At the r2SCAN+rVV10 level, tetragonal SnSi7 (#121) shows a volume of 21.6 Å3/atom.
According to r2SCAN+D4, tetragonal V2O5 (#87) has a volume of 16.7 Å3/atom. Measurements on V2O5 (Pmmn) find a volume of 12.91 Å³/atom (diffraction).